crystal, symmetry, system, method, remark, result, experiment
BaHgSe2, No. 26, based on the r²SCAN-rVV10 crystal structure, mTASK, -, calculated electronic band gap 1.58 eV, band gap 1.56 eV (optical diffuse reflectance spectroscopy)
K3NaSn3Se8, No. 125, -, revPBE, -, a-axis lattice constant 8.665 Å; lattice parameter c 14.108 Å, -
orthorhombic strontium zirconate, No. 62, -, DFT-HSE06, -, volume 13.8 A^3/atom, volume 13.79 Å³/atom (diffraction)
cubic Laves phase LuAl2, -, -, HSE06+D3, -, a-axis lattice constant 7.621 Å, a = 7.744 Å (powder XRD)
B20 PtAl, No. 198, -, DFT-r2SCAN, -, volume 14.6 A^3/atom, -
tetragonal europium orthovanadate, No. 141, -, B3LYP, -, spin moment at the Eu site 5.90 μ_B, -
rock-salt NaCl, Fm-3m, -, "r2SCAN, at 300 K with vibrations", -, volume 22.8 A^3/atom, volume 22.19 Å³/atom (diffraction)
europium manganite (EuMnO3), No. 62, -, RPBE, -, aggregate shear modulus 65.8 GPa; polycrystalline Young's modulus E 172 GPa; Poisson coefficient ν in the isotropic approximation 0.306; C11 206 GPa; C12 108 GPa; C13 96.3 GPa, -
Ba2V4Te3O18, C2/c, on the r2SCAN structure, PBEsol-1/2, -, calculated electronic band gap 3.38 eV, -
W5B21, P63/m, -, DFT-HSE06, "perhaps far from converged in the k-mesh; in the model cell's axes, which needn't be the real crystal's", C11 662 GPa; C12 111 GPa; C13 151 GPa; C33 581 GPa; C44 282 GPa; C66 276 GPa, -
barium nickel tungstate (Ba2NiWO6), No. 225, -, PBE+D3, -, volume 13.1 A^3/atom, volume 13.11 Å³/atom (diffraction)
zircon-type ytterbium orthovanadate, -, -, BEEF-vdW, -, spin moment at the Yb site 0.77 μ_B, -
α-bismuth oxide, No. 14, geometry optimized with r2SCAN, DD-RSH-CAM with spin-orbit coupling, -, calculated electronic band gap 3.61 eV, band gap 2.8 eV (approximate)
terbium scandate (TbScO3), No. 62, -, revTPSS, -, E_form -3.61 eV per atom, -
strontium tetraborate (SrB4O7), No. 31, -, rVV10, -, E_form -2.74 eV per atom, "formation enthalpy -3332.6 kJ/mol, or -2.8783 eV/atom (orthorhombic, 298 K)"
A15 Nb3Au, -, -, r2SCAN+D4, -, a-axis lattice constant 5.208 Å, "a = 5.203 Å (A15, arc-melted, annealed in vacuum 1 week at 1400 C)"
zinc-blende aluminum phosphide, -, -, OFR2, -, E_form -0.67 eV per atom, "formation enthalpy -167 kJ/mol, or -0.865 eV/atom (zinc blende, 298 K)"
lanthanum hexaboride (LaB6), No. 221, -, r2SCAN+D4, -, aggregate shear modulus 143 GPa; polycrystalline Young's modulus E 340 GPa; Poisson coefficient ν in the isotropic approximation 0.191; C11 502 GPa; C12 24.2 GPa; C13 24.2 GPa, "Young's modulus 400 GPa, Poisson's ratio 0.2, C11 474 GPa (single crystal, 200 K, ultrasonic), C12 18 GPa (single crystal, 200 K, ultrasonic)"
beryllium hexaaluminate (BeAl6O10), No. 14, -, r2SCAN0, -, a-axis lattice constant 8.864 Å; lattice parameter b 13.726 Å; lattice parameter c 9.489 Å; lattice parameter β 90.03 °, -
calcite-type iron borate, -, -, RPBE, -, E_form -1.65 eV per atom, -
otavite (cadmium carbonate), No. 167, -, SCAN, -, volume 11.4 A^3/atom, volume 11.39 Å³/atom (diffraction)
BaV2O6·H2O, No. 19, -, "SCAN, Reuss's bound, as under hydrostatic pressure", -, B0 32 GPa, -
Sr4V2O4(Se2O5)(SeO3)4, Fdd2, -, HSEsol, -, volume 14.7 A^3/atom, "volume 14.90 Å³/atom (296 K, diffraction)"
cubic boron arsenide, No. 216, -, r2SCANh, -, a-axis lattice constant 4.774 Å, "a = 4.777 Å (cubic, 298 K)"